Computed values

TiSiC$_{2}$ (#160) (fixed ZrSiC$_{2}$ cell) was studied in r2SCAN0, where its calculated E$_{g}$^dir equals 2.954 eV.
Within MACE-MPA-0 (machine-learned potential), CsMn$_{2}$B$_{2}$ (#139) is found to have an elastic stiffness constant C$_{44}$ of 11.98 GPa, a Poisson's ratio (Voigt–Reuss–Hill average) of 0.230, a speed of sound (longitudinal, polycrystalline) of 4.023 km s⁻¹, a transverse wave speed c$_{T}$ in a polycrystalline solid of 2.383 km s⁻¹ and a Θ$_{D}$ (elastic) of 293.6 K.
SrSc$_{2}$SnO$_{6}$ (#155) was studied in rigid-ion Morse (force field), where its lowest optical phonon frequency at Γ (imaginary shown as negative) equals -184.3 1/cm.
Within HSE06@PBE, K2TaNbO6 (Pm) is found to have a calculated electronic band gap of 3.78 eV. As measured, KTa0.5Nb0.5O3 (alloy) has a band gap of 3.6 eV.
NbMoSSe3 (P3m1) was studied in DFT-PBE, where its density of states N(E) averaged over approximately E$_{F}$ ± 0.2 eV equals 0.452 states/eV per atom.
Within SevenNet-0 (machine-learned potential), Zr$_{2}$SiN$_{4}$ (#9) is found to have an isotropic shear modulus μ (Hill approximation) of 68.57 GPa, a modulus of elasticity (Hill average) of 178.6 GPa, a Poisson's ratio (Voigt–Reuss–Hill average) of 0.302, a speed of sound (longitudinal, polycrystalline) of 6.855 km s⁻¹, a transverse wave speed c$_{T}$ in a polycrystalline solid of 3.651 km s⁻¹ and a Θ$_{D}$ (elastic) of 526.2 K.
Y$_{2}$InGaO$_{6}$ (#187) was studied in DFT-PBEsol, where its formation energy per atom equals -2.71 eV per atom.
CuMnO2 (C2/m) was studied in DFT-PBE (remark: not the ground state), where its largest on-site spin moment equals 3.724 μ_B. Experimentally, it has an ordered moment of 3.03 μB (for Mn, 4 K, neutron powder diffraction).
KMgP (#129) (-1.5% equibiaxial strain in (110)) was studied in PET-OMat-S+D3(BJ) (machine-learned potential), where its mean atomic volume equals 23.4 Å3/atom.
Within DFT-PBE, Li$_{4}$AgCuSb$_{2}$ (#160) is found to have a mean atomic volume of 17.2 Å3/atom.
Sn2ZrTiO6 (P4/mmm) was studied in DFT-PBEsol, where its formation energy per atom equals -2.33 eV per atom.
Within MACE-MPA-0 (machine-learned potential), In$_{3}$B$_{3}$N$_{4}$P$_{2}$ (#156) (remark: doubtful: it includes the strain energy of another functional's geometry) is found to have a formation energy per atom of 0.55 eV per atom.
Within DFT-PBE, ordered AlSb$_{0.5}$As$_{0.5}$ (#115) is found to have an effective mass of electrons of 0.11 m_0.
Within SevenNet-0 (machine-learned potential), FeCl$_{3}$ (ferric chloride) (#221) is found to have a mean atomic volume of 25.7 Å3/atom. Experimentally, FeCl3 (R-3) has a volume of 23.04 Å³/atom (diffraction).
PbSb$_{2}$O$_{6}$ (lead metaantimonate) (#162) (+1.6% equibiaxial strain in (10-10)) was studied in DFT (r2SCAN), where its mean atomic volume equals 15.0 Å3/atom. As measured, unstrained PbSb2O6 (P-31m) has a volume of 14.54 Å³/atom (diffraction).
Within HSE03, SrCaTi$_{2}$O$_{6}$ (#65) (-1% equibiaxial strain in (001)) is found to have a calculated electronic band gap of 3.15 eV.
Within GFN1-xTB (tight binding), ordered MoS$_{0.25}$Se$_{1.75}$ (#156) is found to have an effective mass of electrons of 0.79 m_0.
Na2Cd3S4 (P-43m) was studied in DFT-PBEsol, where its elastic stiffness constant C$_{44}$ equals 14.06 GPa.
Within DFT (r2SCAN), α-PbO2-type tin dioxide (#60) is found to have a ρ of 6.996 g cm⁻³, an average nearest-neighbor distance of 2.038 Å, an a of 4.739 Å, a b-axis length of 5.753 Å, a unit-cell parameter c of 5.248 Å and a ⟨d$_{NN}$⟩ (Sn site, 6-fold coordination) of 2.072 Å. In experiments on SnO2 (Pbcn), a = 4.714, b = 5.727, c = 5.214 Å (powder, X-ray diffraction, on the paper's own axes). In experiments on SnO2 (tetragonal, P42/mnm), the density is 6950 kg/m³ (293 K).
Within DFT-PBE, CuGaAsCl (#9) (uniaxial strain ∥ [010]: +1.5%) is found to have a mean atomic volume of 24.4 Å3/atom.
Within DFT-PBEsol, PtCu3Al8 (C222) (-1% biaxial strain in the (100) plane) is found to have a density of states N(E) averaged over approximately E$_{F}$ ± 0.4 eV of 0.383 states/eV per atom and a mean in-plane stress (negative in compression) of -2.333 GPa.
GeSi$_{2}$ (#74) (at a pressure of 3 GPa) was studied in rSCAN, where its calculated electronic band gap equals 0.60 eV.
Within MACE-MPA-0 (machine-learned potential), AlGaS$_{3}$ (#155) is found to have an elastic stiffness constant C$_{44}$ of 25.06 GPa, a Poisson's ratio (Voigt–Reuss–Hill average) of 0.336, a speed of sound (longitudinal, polycrystalline) of 6.220 km s⁻¹, a transverse wave speed c$_{T}$ in a polycrystalline solid of 3.094 km s⁻¹ and a Θ$_{D}$ (elastic) of 392.8 K.
Sr2Fe2O5 (Cc) was studied in PBE+U, where its formation energy per atom equals -2.42 eV per atom. In the lab, Sr2Fe2O5 (Ima2) shows a formation enthalpy of -509.6 kcal/mol, or -2.455 eV/atom (298 K).
Within DFT (r2SCAN), rock-salt tin telluride (#225) (at a pressure of 3 GPa) is found to have a melting temperature of 1127 K. In experiments on SnTe (Fm-3m) at ambient pressure, the melting point is 1079 K (CRC Handbook value).
ideal beta-cristobalite germanium dioxide was studied in DFT (LDA), where its ρ equals 2.827 g cm⁻³, its average nearest-neighbor distance equals 1.709 Å, its a equals 7.893 Å and its ⟨d$_{NN}$⟩ (Ge site, 4-fold coordination) equals 1.709 Å. In the lab, GeO2 (phase not stated) shows a density of 4.228 g/cm³ (298 K).
Sb (antimony) (#221) was studied in DFT-PBE, where its average electron speed at the Fermi level equals 15.55 10⁵ m/s.
Si (Ia-3) was studied in Tersoff (force field), where its transverse wave speed c$_{T}$ in a polycrystalline solid equals 4.051 km s⁻¹ and its Θ$_{D}$ (elastic) equals 511.6 K. As measured, it has a Debye temperature of 517 K (polycrystal, calorimetric, low-temperature heat capacity). As measured, Si (Fd-3m) has a transverse speed of sound of 5.34 km/s.
Within GW (G0W0@PBEsol), cubic sodium selenoantimonate is found to have a calculated E$_{g}$^dir of 2.071 eV.
Sr$_{2}$TiRuO$_{6}$ (#87) was studied in DFT (r2SCAN) (remark: doubtful: it includes the strain energy of another functional's geometry), where its formation energy per atom equals -2.79 eV per atom.
Within DFT-PBE, RuCu (P4/mmm) is found to have a ρ of 10.41 g cm⁻³, an average nearest-neighbor distance of 2.559 Å, an a of 2.559 Å, a unit-cell parameter c of 4.010 Å and a ⟨d$_{NN}$⟩ (Cu site, 12-fold coordination) of 2.653 Å.
Pb$_{3}$PdVO$_{6}$ (#167) was studied in DFT (r2SCAN), where its net magnetic moment μ equals 0.10 μ_B/atom.